Simulation summary

According to vdW-DF-cx, stannite Cu2ZnGeSe4 (I-42m) has a lattice parameter along the a axis of 5.580 Å and a c of 11.171 Å. As measured, it has a = 5.606 Å (reported as stannite, Cu/Zn disorder likely, X-ray diffraction).
At the r2SCAN+D4 level, ordered scheelite-type bismuth iron molybdate shows a lattice parameter along the a axis of 16.884 Å, a b of 11.604 Å, a c of 5.266 Å and a unit-cell angle β of 107.50 degrees.
According to optB86b-vdW, CuH (P63mc) has a lattice parameter along the a axis of 2.843 Å and a c of 4.564 Å. In experiments on CuH (P63mc), a = 2.89, c = 4.61 Å (wurtzite, X-ray and neutron diffraction).
According to DFT-r2SCAN, B1 manganese(II) oxide has a lattice parameter along the a axis of 4.415 Å. Measurements on it find a = 4.445 Å (NaCl type, defective or distorted structure).
According to PBE+D3, Si2ON2 (Cmc21) has a lattice parameter along the a axis of 8.909 Å, a b of 5.494 Å and a c of 4.861 Å. Experimentally, it has a = 8.843, b = 5.473, c = 4.835 Å (diffraction, on the paper's own axes).
At the DFT-HSE06 level, corundum-type Ta2Mg4O9 shows a lattice parameter along the a axis of 5.155 Å and a c of 14.029 Å. In the lab, Ta2Mg4O9 (P-3c1) shows a = 5.17, c = 14.143 Å (Nb2Mn4O9 type).
According to rev-vdW-DF2, Heusler GaHfNi2 has a lattice parameter along the a axis of 6.045 Å. As measured, GaHfNi2 (Fm-3m) has a = 6.045 Å (diffraction).
According to r2SCAN+D3, SnNb2O6 (C2/c) has a lattice parameter along the a axis of 17.093 Å, a b of 4.878 Å, a c of 5.558 Å and a unit-cell angle β of 91.14 degrees. Experiment gives SnNb2O6 (C2/c) a = 17.12 Å (film, 20 nm, X-ray diffraction, on the paper's own axes).
At the LAK level, SnAu2K2S4 (P-1, No. 2) shows a lattice parameter along the a axis of 7.441 Å, a b of 8.232 Å, a c of 9.374 Å, an α of 71.77 degrees, a unit-cell angle β of 82.24 degrees and a lattice angle γ of 68.65 degrees.
At the rev-vdW-DF2 level, SrAl2O4 (P21) shows a lattice parameter along the a axis of 5.193 Å, a b of 8.833 Å, a c of 8.440 Å and a unit-cell angle β of 93.59 degrees. Experimentally, it has a = 8.447, b = 8.816, c = 5.163 Å (diffraction, on the paper's own axes).
According to r2SCANh, In5RhCe (P4/mmm, No. 123) has a lattice parameter along the a axis of 4.672 Å and a c of 7.560 Å. Experiment gives In5RhCe (P4/mmm) a = 4.638, c = 7.521 Å (tetragonal HoCoGa5-type, single crystal, 1.9 K, single-crystal neutron diffraction).
At the revPBE level, cubic barium zirconate shows a lattice parameter along the a axis of 4.252 Å. Measurements on BaZrO3 (Pm-3m) find a = 4.193 Å (polycrystal, X-ray diffraction).
According to DFT-HSE06, ErAu2 (I4/mmm) has a lattice parameter along the a axis of 3.688 Å and a c of 8.961 Å. When ErAu2 (I4/mmm) is measured, a = 3.662, c = 8.92 Å (MoSi2 type).
According to r2SCAN+D3, rock salt lanthanum monoselenide has a lattice parameter along the a axis of 6.074 Å. Experiment gives it a = 6.066 Å (NaCl type).
According to optB88-vdW, InBiBa2S5 (Cmc21, No. 36) has a lattice parameter along the a axis of 4.195 Å, a b of 18.410 Å and a c of 12.837 Å. When InBiBa2S5 (Cmc21) is measured, a = 4.253, b = 18.252, c = 12.685 Å (293 K, diffraction, on the paper's own axes).
At the DFT-r2SCAN level, alpha-cesium chloride shows a lattice parameter along the a axis of 4.140 Å. As measured, CsCl (Pm-3m) has a = 4.11 Å (CsCl type).